GaInTe<sub>2</sub> (P4/mmm) by HSEsol => calculated band gap 0.00 eV
Ca<sub>2</sub>LiNSe (P4/mmm) by AM05 => calculated band gap 0.81 eV
LiSO<sub>3</sub>F (C2/m) by rev-vdW-DF2 => calculated band gap 6.07 eV
AlMg<sub>3</sub>Pd<sub>4</sub> (I4/mmm) by HISS+SOC => calculated band gap 0.00 eV
W2IrNi (Pmm2), +3% uniaxial strain along [100], other dimensions held by r2SCAN+SOC => calculated band gap 0.00 eV
Al<sub>2</sub>Zn<sub>2</sub>La (I4/mmm) by HSE => calculated band gap 0.00 eV
Hg<sub>3</sub>NI<sub>3</sub> (Pm) by WC (remark: doubtful: the gap is so narrow that the bands may be crossed or inverted) => calculated band gap 0.05 eV
Al<sub>3</sub>TaZr<sub>5</sub>C<sub>3</sub> (Cm) by r2SCAN+SOC => calculated band gap 0.00 eV
WNbC2 (Pmm2), on the lattice of WMoC2 by r2SCAN+SOC => calculated band gap 0.00 eV
Pd<sub>3</sub>ScMg<sub>2</sub> (P4/mmm), +3% strain along [110], no Poisson relaxation by sX-LDA => calculated band gap 0.00 eV
BiLiRb<sub>2</sub> (Cmcm), +2% biaxial (001) strain at constant perpendicular cell length by HSE => calculated band gap 0.70 eV
TiSnF<sub>6</sub> (Fm-3m) by HSE => calculated band gap 4.06 eV
K<sub>2</sub>RbAgOI<sub>2</sub> (I4mm) by DD-RSH-CAM => calculated band gap 4.75 eV
Ca<sub>2</sub>Sr<sub>2</sub>Sb<sub>2</sub>S (I4/mmm), at the lattice parameters of Sr<sub>2</sub>Ca<sub>2</sub>Bi<sub>2</sub>S by DD-RSH-CAM => calculated band gap 1.57 eV
AuNi<sub>2</sub>W (P4/mmm), at the lattice parameters of WNi<sub>2</sub>Cu by HSE12+SOC => calculated band gap 0.00 eV
BaHSI (P63mc) by r²SCAN => calculated band gap 4.26 eV
GaInCu<sub>2</sub>Te<sub>4</sub> (I-42m), +1% equibiaxial strain in (001) by HSE => calculated band gap 0.75 eV; vs lab value: GaInCu2Te4 (alloy, I-42d): band gap 1.27 eV (film, optical absorption)
Mo<sub>2</sub>BaO<sub>4</sub> (I4<sub>1</sub>/amd), at the lattice parameters of CaMo<sub>2</sub>O<sub>4</sub> by HSE => calculated band gap 1.72 eV
In<sub>6</sub>Rh (P4/mmm) by PBEsol+DMFT => calculated band gap 0.00 eV
La3CAs (Pm-3m) by HSE => calculated band gap 0.00 eV
TiTa2C2 (Immm), on the lattice of HfTa2C2 by HSEsol => calculated band gap 0.00 eV
TaSr<sub>2</sub>RbO<sub>5</sub> (Immm), at the lattice parameters of RbBa<sub>2</sub>TaO<sub>5</sub> by GGA-PBEsol => calculated band gap 3.22 eV
GaSnCsF<sub>6</sub> (P1), -1.2% axial strain in the [001] direction by r²SCAN (remark: doubtful) => calculated band gap 4.85 eV
PbCa<sub>2</sub>Br<sub>6</sub> (C2/m), +1.2% equibiaxial strain in (001) by GW (G₀W₀@PBE) => calculated band gap 4.95 eV
BaSb2O6 (P4/mmm) by HSE (remark: doubtful) => calculated band gap 0.53 eV
MgRbSb (P4/nmm), at 0.5 gigapascals by mBJ => calculated band gap 1.73 eV
Al<sub>3</sub>Ga<sub>2</sub>P<sub>2</sub>As<sub>3</sub> (R3m) by HLE17 => calculated band gap 1.68 eV
GaV (Cmcm), +0.75% equibiaxial strain in (001) by GGA-PBEsol => calculated band gap 0.00 eV; vs lab value: unstrained GaV (phase not stated): band gap 0 eV (a metal, no gap)
ScBr<sub>2</sub>I (C2/m), at the lattice parameters of TlBr<sub>2</sub>I by HSE => calculated band gap 0.56 eV
GaAlB2P4 (Amm2), on the lattice of GaAlB2As4 by TASK => calculated band gap 1.57 eV
Al<sub>2</sub>Rh<sub>4</sub>NbTi (Pmm2), at the lattice parameters of TiNbCo<sub>4</sub>Al<sub>2</sub> by HSE => calculated band gap 0.00 eV
Mg<sub>4</sub>SrRb (F-43m), at the lattice parameters of BaSrMg<sub>4</sub> by HSE => calculated band gap 0.00 eV